- tetragonal Pb2RuSnO6 (lead ruthenium tin oxide) (P4/mmm, tetragonal), at p = 15 GPa: PBE calculated Eg 0.00 eV
- orthorhombic MgSnH3 (magnesium tin hydride) (Cmcm, orthorhombic), at p = 8 GPa: PBE calculated Eg 0.00 eV
- monoclinic ordered TiGe0.5Si1.5 (C2, monoclinic): MS2 calculated Eg 0.00 eV
- monoclinic CSi2O6 (C2, monoclinic): HSE06@PBE calculated Eg 7.94 eV
- tetragonal ordered Zr0.5Ti0.5S2 (P4/nbm, tetragonal): B3LYP calculated Eg 1.57 eV
- B20 AlPt, at p = 3 GPa: PBE calculated Eg 0.00 eV [experimental value: AlPt (P213) at ambient pressure: band gap 0 eV (a metal, no gap)]
- cubic SrZrO3 (Pm-3m): GW (G0W0 from PBE) calculated Eg 4.83 eV
- zinc-blende indium(III) arsenide (F-43m, cubic), -1.2% (111) biaxial strain: PW91 calculated Eg 0.00 eV [experimental value: unstrained InAs (zincblende, F-43m): band gap 0.35 eV (300 K)]